First-principles data

We ran SCAN+rVV10 on lithium tantalum niobium selenide (Li2TaNbSe6) in R3, rhombohedral (remark: doubtful: the cell isn't fully relaxed) and found that its heat of formation is -0.87 eV per atom.
When PtCoO2 delafossite (pressure: 10 GPa) is calculated with PBEsol, the mean atomic volume is 9.7 Å³ per atom.
We ran PBEsol on MgCu2In2S5 in Cm (remark: without LO-TO splitting) and found that its highest-frequency Γ mode without LO–TO splitting is 375 cm^-1.
When Na2CdSTe in P3m1, trigonal (sheared by +3.38% between the [1-100] and [0001] axes) is calculated with MACE-MPA-0 (machine-learned potential), the min. optical phonon freq. at Γ (imag. as negative) is 65.27 cm^-1.
We ran PET-OMAD-S (machine-learned potential) on the Ni-Cu compound NiCu2 in I4/mmm, tetragonal (-0.8% uniaxial deformation along [110]) (remark: without LO-TO splitting) and found that its highest-frequency Γ mode without LO–TO splitting is 254 cm^-1.
We ran PBEsol on strontium lanthanum zirconium oxide (SrLaZr2O6) in I-42m, tetragonal and found that its mean atomic volume is 13.7 Å³ per atom.
We ran PBEsol on molybdenum dinitride in P63/mmc, hexagonal (+2.4% [1-100] uniaxial strain, lateral dimensions fixed) and found that its strain energy per atom is 8.256 meV/atom and its σ_uniaxial (tensile > 0) is 12.35 GPa.
We ran optB88-vdW on PbSnSSe in P2/m, monoclinic (-1.5% uniaxial deformation along [100]) and found that its strain energy per atom is 0.913 meV/atom and its σ_uniaxial (tensile > 0) is -0.723 GPa.
When Sc2AuZnSi2 in P-6m2 is calculated with SevenNet-0 (machine-learned potential), the shear modulus (VRH average) is 22.39 GPa, the VRH-averaged elastic modulus E is 61.96 GPa, the c11 is 160.0 GPa, the c12 is 115.8 GPa, the c13 is 72.51 GPa and the c33 is 76.02 GPa.
When barium lanthanum gold oxide (BaLaAuO4) in I4mm, tetragonal is calculated with PBEsol (remark: without LO-TO splitting), the highest-frequency Γ mode without LO–TO splitting is 722 cm^-1.
When β-dialuminium titanium pentaoxide (+2% [001] uniaxial strain, lateral dimensions fixed) is calculated with r2SCAN, the static dielectric constant κ is 17.7.
When CuAl2-type iron digermanide is calculated with HSE06 (remark: doubtful), the mean atomic volume is 15.0 Å³ per atom.
When the Zr-Rh-Pt compound ZrRhPt in P63/mmc, hexagonal is calculated with HSE06, the heat of formation is -1.09 eV per atom.
When SrCaAg2 in Fm-3m is calculated with optPBE-vdW (remark: without LO-TO splitting), the highest-frequency Γ mode without LO–TO splitting is 155 cm^-1.
When the Ti-Pd-Al compound TiPdAl in P-62m, hexagonal is calculated with optB86b-vdW, the heat of formation is -0.64 eV per atom.
We ran PBEsol+DMFT on FeNi2Te4 in C2/m and found that its largest local d moment surviving at long times in the paramagnet is 0.704 Bohr magnetons, its max. instantaneous d moment is 1.815 Bohr magnetons and its quasiparticle mass enhancement 1/Z is 1.516.
We ran PET-MAD-S 1.6 (machine-learned potential) on AlInTeS5 in P1, triclinic (remark: doubtful: this method may have relaxed the cell to another structure than the given one) and found that its mean atomic volume is 27.5 Å³ per atom.
When barium titanium selenide in P4mm, tetragonal is calculated with HISS, the mean atomic volume is 25.7 Å³ per atom.
When PbB2GeO6 in R-3, rhombohedral is calculated with HSE06+BSE, the Eb (lowest direct exciton) is 0.729 eV, the excitation energy of the lowest-lying bright excitonic state is 5.379 eV and the index of refraction n at a wavelength of 589 nm accounting for electron-hole attraction is 2.072.
We ran HSE06+D3 on magnesium selenide in P4/nmm, tetragonal and found that its ρ is 3.634 g/cm³, its average nearest-neighbor distance is 2.597 Å, its lattice constant a is 4.587 Å and its average Se-site bond length (4 nearest neighbors) is 2.597 Å. Measurements on MgSe (phase not stated) find a density of 4.21 g/cm³.
We ran HSE06 on aluminium nitride in P42/mnm, tetragonal (+2% isotropic strain within the (110) plane) and found that its calculated smallest valence-to-conduction band gap at the same k-point is 4.977 eV. In experiments on AlN (F-43m), the smallest direct gap is 5.93 eV (film, spectroscopic ellipsometry).
When Cs2TeCl4I2 in I4/mmm, tetragonal (pressure: 4.5 GPa) is calculated with r2SCAN, the calculated smallest valence-to-conduction band gap at the same k-point is 1.898 eV.
We ran HSE06+D3 on ZrSe2Br2 in C2/m (-2.4% biaxial strain in the (001) plane) and found that its min. optical phonon freq. at Γ (imag. as negative) is 57.22 cm^-1.
When potassium magnesium lead telluride (K2MgPbTe4) in I-42m, tetragonal is calculated with PET-OMAD-S (machine-learned potential) (remark: without LO-TO splitting), the highest-frequency Γ mode without LO–TO splitting is 233 cm^-1.
When the W-Pt-In compound WPt2In in P4/mmm, tetragonal is calculated with r2SCAN, the heat of formation is -0.26 eV per atom.
When Hf5Cr in Cmmm is calculated with AM05 (remark: doubtful: it includes the strain energy of another functional's geometry), the heat of formation is 0.11 eV per atom.
We ran r2SCAN on Zr6SnSi in Pm-3 and found that its mean density of states in a window of roughly ±0.4 eV centred on EF is 1.180 states/eV per atom, its highest zone-center phonon frequency of the computed cell is 237.1 cm^-1 and its excess enthalpy over a mechanical mixture of Pm-3n Zr3Si and Pm-3n Zr3Sn is 16.36 meV/atom.
When r-BN in R3m (+2% uniaxial strain along [11-20]) is calculated with r2SCAN+rVV10, the min. optical phonon freq. at Γ (imag. as negative) is 764.3 cm^-1, the average lattice thermal conductivity at 300 K is 355.9 W m⁻¹ K⁻¹, the in-plane (⊥ c) lattice thermal conductivity at 300 K is 527.5 W m⁻¹ K⁻¹ and the average lattice thermal conductivity of the isotopically pure crystal at 300 K is 416.7 W m⁻¹ K⁻¹. In experiments on unstrained BN (cubic, F-43m), the thermal conductivity is 6 W/(cm K), or 600 W/(m K) (300 K). In experiments on unstrained BN (hexagonal, P63/mmc), the thermal conductivity is 400 W/(m K) (in the basal plane, 298 K, bulk, approximate).
When the Ru-Rh-Al compound RuRh3Al4 in P4/mmm, tetragonal (at the lattice parameters of RuCo3Al4) is calculated with r2SCAN, the average nearest-neighbor distance is 2.469 Å and the average Rh-site bond length (14 nearest neighbors) is 2.654 Å.
When V2SSe2Te in P3m1 is calculated with LDA, the mean density of states in a window of roughly ±0.2 eV centred on EF is 0.836 states/eV per atom and the max. atomic spin moment ms is 0.000 Bohr magnetons.
When potassium calcium bismuth arsenide (K2Ca2BiAs) in P4mm, tetragonal is calculated with PBEsol (remark: without LO-TO splitting), the highest-frequency Γ mode without LO–TO splitting is 208 cm^-1.
When InAl4As4Bi in R3m, rhombohedral is calculated with PBEsol (remark: without LO-TO splitting), the highest-frequency Γ mode without LO–TO splitting is 359 cm^-1.